formula  symmetry  system  theory  remark  ΔHf [eV/atom]  experiment
AlAuPI  R3m, No. 160  -  PBE+D3(BJ)  -  -0.18  -
MnPdS2  Pmm2, No. 25  -  PET-OMat-S (machine-learned potential)  not the ground state  -0.39  -
ordered Sb2Te0.5Se0.5  P-3m1, No. 164  -  PBE  doubtful: it includes the strain energy of another functional's geometry  -0.05  -
ordered Mg0.5Cd0.25Zn0.25Te  P3m1, No. 156  P3m1 order with 10% unlike pairs  PBEsol  -  -0.59  -
Al3BAs4  P-43m  -  PBEsol+D3  -  -0.23  -
Pt18Co3Ti6Zr  P-3m1, No. 164  -  PBE  -  -0.78  -
AlN  F-43m, No. 216  -  PBEsol+D3(BJ)  doubtful: it includes the strain energy of another functional's geometry  -1.48  AlN (hexagonal, P63mc): formation enthalpy = -318 kJ/mol (298.15 K)
SnHgSeTe  P-6m2, No. 187  -  r²SCAN+rVV10  -  -0.06  -
RuCoNiSi6  P3m1  -  PET-OMat-S (machine-learned potential)  -  -0.37  -
TaWCo6  P-6m2  -  AM05  doubtful: it includes the strain energy of another functional's geometry  -0.20  -
HfN  P6_3/mmc, No. 194  started as P63/mmc  PBEsol  -  -1.95  HfN (NaCl type, Fm-3m): formation enthalpy = -369.4 kJ/mol, or -1.914 eV/atom
Zr2Hf2N3  R3m, No. 160  -  PBEsol  -  -1.69  -
Ti7NiSi8  Pm  -  PBEsol  -  -0.72  -
ordered PbS0.25Se0.5Te0.25  Pm, No. 6  -  SCAN  doubtful: it includes the strain energy of another functional's geometry  -0.51  -
Zn2SeTe  P3m1  -  LDA  -  -0.52  -
ordered InSe0.5S0.5  P-6m2, No. 187  -  PBE+D3(BJ)  -  -0.53  -
Cu2CoNiF6  R-3  -  PBE+U  -  -1.81  -
SnPb4Si  P3m1  -  PBE  -  0.30  -
Ga3InNSb3  R3m, No. 160  -  r2SCAN  doubtful: it includes the strain energy of another functional's geometry  0.01  -
Al3Te4  Fd-3m, No. 227  -  PBEsol  -  -0.31  -
RhGe  P6_3/mmc, No. 194  -  PBEsol  doubtful: it includes the strain energy of another functional's geometry  -0.48  RhGe (Pnma): formation enthalpy = -110 kJ/mol (by direct synthesis calorimetry)
Hg2MgS2Se  P3m1, No. 156  -  SCAN  doubtful: it includes the strain energy of another functional's geometry  -0.67  -
Ni3PdCo2Ru2  Pmm2, No. 25  -  PET-OMat-S (machine-learned potential)  -  0.19  -
Au7Cr  Fm-3m, No. 225  -  r2SCAN  doubtful: it includes the strain energy of another functional's geometry  -0.02  -